{"formula": "wurtzite ZnTe", "xc": "PET-MAD-S 1.6+D3(BJ) (machine-learned potential)", "average volume per atom [A^3/atom]": 28, "lab value": "volume 27.59 Å³/atom (diffraction)"}
{"formula": "Ir4Pt6Ni2CuAu3", "sg": "P1", "xc": "PBEsol+DMFT", "highest long-lived on-site d-electron moment in the paramagnetic (PM) phase [μB]": 0.210, "largest instantaneous d-shell moment m_inst [μB]": 1.053, "effective mass enhancement": 1.130}